First-principles data

DFT-r2SCAN run on TaLi3Se4 (I-42m) finished: computed minimum vertical band gap = 2.834 eV
DFT-r2SCAN run on α-N (Pa-3) finished: computed minimum vertical band gap = 7.968 eV; vs measured: N2 (Pa-3): optical gap 8.5 eV (film, 6 K, VUV absorption)
DFT-HSE06 run on Ba4AsTe2Br (I4/mmm) finished: computed minimum vertical band gap = 1.521 eV, modulus of rigidity (Hill average) = 16.47 GPa, Young's modulus (Voigt–Reuss–Hill average) = 41.35 GPa, C11 = 70.12 GPa, C12 = 10.37 GPa, C13 = 11.46 GPa
DFT-HSE06 run on HgTlF3 (Pm-3m) finished: computed minimum vertical band gap = 5.245 eV, median energy of optical transitions = 8.759 eV